DFT results

* N<sub>6</sub>Sc<sub>5</sub>Y (C2/m), neutral Li in an interstitial position (Li<sub>i</sub>), 24-atom supercell: r2SCAN calculated largest spacing between adjacent energy levels near the Fermi level 0.498 eV, calculated energy gap between occupied and unoccupied states 0.000 eV
* MoSeTe (P-6m2): HSEsol calculated largest spacing between adjacent energy levels near the Fermi level 0.785 eV, calculated energy gap between occupied and unoccupied states 0.785 eV
* PtSe<sub>4</sub>Sn (C2/m), 2D slab, 1-layer slab: PBE+D3(BJ) average distance from each atom to its closest neighbor 2.559 Å, geometric thickness (center to center of the outermost atoms) 3.038 Å, cell length a 3.770 Å, cell length b 6.514 Å
* β-magnesium dichloride (P-3m1), 2D slab, 3-layer slab: PBE+D3(BJ) E<sub>vac</sub> − E<sub>CBM</sub> 2.30 eV
* hafnium trisulfide, 2D slab: HSE06 calculated energy band gap 2.05 eV
* AsBaCo<sub>2</sub>O<sub>8</sub>P (R3): PBE (remark: doubtful) average DOS within approximately ±0.4 eV of the Fermi level 0.327 states/eV per atom, spin polarisation in the vicinity of the Fermi level -99.59 %
* CoFeMn (100) (I4mm), d<sub>slab</sub> = 4.2 Å: r2SCAN work function 3.68 eV
* AgRbCsSbCl<sub>6</sub> (#216), Zn at the Sb position, 1-in-4 replacement: PET-MAD-S 1.6+D3(BJ) (machine-learned potential) substitution energy E<sub>sub</sub> -1.13 eV
* InN<sub>3</sub>Sc<sub>2</sub> (Immm), S-on-N substitution (S<sub>N</sub>) (site 1 of 2), +2.4% biaxial strain in the (001) plane (cubic {110}), 1 in 15 substituted: PBEsol calculated largest spacing between adjacent energy levels near the Fermi level 1.155 eV, calculated energy gap between occupied and unoccupied states 0.000 eV
* MnPBr (Pca21): LDA (remark: not the ground state) average DOS within approximately ±0.4 eV of the Fermi level 0.828 states/eV per atom, spin polarisation in the vicinity of the Fermi level -82.89 %, largest atomic spin magnetic moment 1.224 Bohr magnetons
* Al<sub>2</sub>GaP<sub>4</sub>Sc (110) (P4/mmm), d<sub>slab</sub> = 10.3 Å: r2SCAN+rVV10 average DOS within approximately ±0.2 eV of the Fermi level 0.277 states/eV per atom
* Mo<sub>3</sub>NbS<sub>12</sub>V<sub>2</sub>, 2D slab: r2SCAN (remark: doubtful) average DOS within approximately ±0.4 eV of the Fermi level 0.431 states/eV per atom
* C<sub>2</sub>HfTi (P4/mmm): PW91 calculated energy band gap 0.00 eV
* fcc Ir (Fm-3m): LDA mean atomic volume 13.8 Å^3/atom [measured: volume 14.15 Å³/atom (diffraction)]
* β-silicon nitride (0001), d<sub>slab</sub> = 5.8 Å: LDA average distance from each atom to its closest neighbor 1.656 Å, z<sub>max</sub> − z<sub>min</sub> of the slab's atomic positions 4.808 Å, smallest interatomic separation 1.606 Å
* monoclinic hafnia (010), d<sub>slab</sub> = 10.3 Å: optB88-vdW calculated energy band gap 2.05 eV [measured: bulk HfO2 (P21/c): band gap 5.9 eV]
* MoN<sub>2</sub>V (11-20) (P-6m2), d<sub>slab</sub> = 7.1 Å: PBEsol average DOS within approximately ±0.2 eV of the Fermi level 0.608 states/eV per atom
* CoRh (100) (Pmmn), d<sub>slab</sub> = 9.1 Å: optB88-vdW average DOS within approximately ±0.2 eV of the Fermi level 1.661 states/eV per atom, spin polarisation in the vicinity of the Fermi level -12.36 %, largest atomic spin magnetic moment 1.843 Bohr magnetons
* dhcp aluminum (0001) (P6<sub>3</sub>/mmc), d<sub>slab</sub> = 7.1 Å: PBE surface energy per unit area 0.79 J m-2 [measured: Al (Fm-3m): mean surface energy 0.98 J/m² (crystal-vapor)]
* Hf<sub>4</sub>N<sub>5</sub>Zr (010) (Immm), d<sub>slab</sub> = 9.1 Å: r2SCAN work function 2.06 eV
* Co2Al5 (C2/m), (100) surface, 8.4 Å film: PBE average distance from each atom to its closest neighbor 2.545 Å, z<sub>max</sub> − z<sub>min</sub> of the slab's atomic positions 8.235 Å, smallest interatomic separation 2.499 Å
* Pd4Si3Ge (Pm): r2SCAN (remark: doubtful: it includes the strain energy of another functional's geometry) enthalpy of mixing ΔH<sub>mix</sub> from the Pnma end members PdGe and PdSi 5.147 meV/atom
* Pd<sub>5</sub>Ti<sub>3</sub> (110) (P4/mmm), d<sub>slab</sub> = 4.7 Å: PET-OMAD-S (machine-learned potential) surface energy per unit area 1.60 J m-2
* GaInSe<sub>2</sub> (Pm), 2D slab, 2-layer slab: LDA E<sub>vac</sub> − E<sub>CBM</sub> 4.69 eV